First-principles data

CdTiO3 [Pna21], -0.75% biaxial strain in the (010) plane / PET-OMat-S (machine-learned potential) / volume: 11.4 Å³/atom; vs experimental value: unstrained CdTiO3 (Pna21): volume 11.03 Å³/atom (diffraction)
MgCdHg2Te4 [P3m1] / PET-OMat-S (machine-learned potential) / volume: 36.2 Å³/atom
BaO6PbTi2 [#123] / GGA-PBEsol / volume: 12.3 Å³/atom
ordered Cs0.5Rb0.25K0.25CdSb [#12] / PET-OMat-S (machine-learned potential) / volume: 40.2 Å³/atom
B1 NY, ε_biax = +1.6% in the (110) plane / DFT-LDA / volume: 14.2 Å³/atom; vs experimental value: unstrained NY (Fm-3m): volume 14.65 Å³/atom (diffraction)
Ag4Ca5Pd [#123], uniaxial strain ∥ [100]: +1% / GGA-PBEsol / volume: 23.5 Å³/atom
CoSi [#12] / GGA-PBEsol / volume: 11.5 Å³/atom
NiPd3Sb6Sn2 [#148] / BEEF-vdW / volume: 23.7 Å³/atom
Si2Se3 [P-31m] / rev-vdW-DF2 / volume: 22.4 Å³/atom
SrCu2O3 [Pmmn], -1% uniaxial strain along [001] / PET-OMat-S (machine-learned potential) / volume: 13.5 Å³/atom
Cu2InSn [#164], P-3m1 ordered phase, 75% dissimilar pairs / DFT-LDA / volume: 17.5 Å³/atom
ordered CdS0.5Te0.5 [#160] / Stillinger-Weber (force field) / volume: 29.1 Å³/atom